Simulation summary

Ti2K2O5 (C2/m, #12), (010) slab, 7.5-Å-thick slab by HSE06 → E_vac − E_CBM 1.10 eV
Sn6Ni4Y (I-42m, #121), (001) slab, 9.3-Å-thick slab by PBEsol → calculated VBM–CBM gap 0.00 eV
In5PtCa (P4/mmm, #123), Co dopant on a Pt site (CoPt), 1 out of 4 by HSEsol → density of states N(E) averaged over approximately EF ± 0.4 eV 0.270 states/eV per atom
Ta2CN (Cmc2_1, #36), neutral vacant Ta site (VTa), cell size N_atoms = 32 by r²SCAN+D3(BJ)-ATM → density of states N(E) averaged over approximately EF ± 0.4 eV 0.424 states/eV per atom
Pt4Sr3Ge2 (C2/m, #12), La dopant on a Sr site (LaSr) (12-fold site), 1 out of 9 by HSE06 → ΔE_sub -0.92 eV
monazite-type BiPO4 (P21/c), Ge substituting for P, 1 in 4 by PBEsol (remark: doubtful: the moment doesn't fit the electron count, so bands are partly filled on this k-mesh) → net spin magnetic moment per cell 0.848 μB, maximum local spin moment 0.129 μB
CoFeBa6C8 (P-1, #2) by HSE12 → density of states N(E) averaged over approximately EF ± 0.4 eV 0.244 states/eV per atom, spin polarization ratio near the Fermi energy -6.11 %, maximum local spin moment 2.317 μB
ScInN2 (Pmma), (010) surface, 8.1 Å film by SCAN+rVV10 → E_vac − E_CBM 3.79 eV
PdFeZr2 (P4/mmm, #123), (110) slab, 9.0-Å-thick slab by v2-sregTM → vacuum work function 3.89 eV
Au3Lu3Sb4 (I-43d, #220), Sc dopant on a Lu site (ScLu), 1 out of 12 by HSE06 (remark: doubtful: it includes the strain energy of another functional's geometry) → ΔE_sub 0.44 eV
Au7CuAl2 (I4/mmm), (100) surface, 8.3 Å film by SG4 → vacuum work function 4.72 eV
BiIn2Ca (P4/mmm, #123), neutral In antisite on the Bi site (InBi), cell size N_atoms = 32 by PBEsol → density of states N(E) averaged over approximately EF ± 0.4 eV 0.452 states/eV per atom
ZnMoO4 (P2/c), Re substituting for Zn, 1 in 4 by HSE06 → calculated maximum gap around the Fermi energy 1.394 eV, calculated energy gap between occupied and unoccupied states 1.036 eV, net spin magnetic moment per cell 1 μB [experiment: undoped ZnMoO4 (P2/c): band gap 3.17 eV (powder, diffuse reflectance)]
SnCd2S2Se (P3m1, #156) by HSE06 → calculated maximum gap around the Fermi energy 0.429 eV, calculated energy gap between occupied and unoccupied states 0.429 eV
NiRb3O2, slab model of the (100) surface, approx. thickness 9 Å, Na instead of the outermost Rb by HSE06 → total magnetic moment per atom 0.17 Bohr magnetons per atom
α-Sn, (311) slab, d_slab = 5.9 Å, hydrogen termination by r²SCAN+rVV10 → ionisation energy 5.17 eV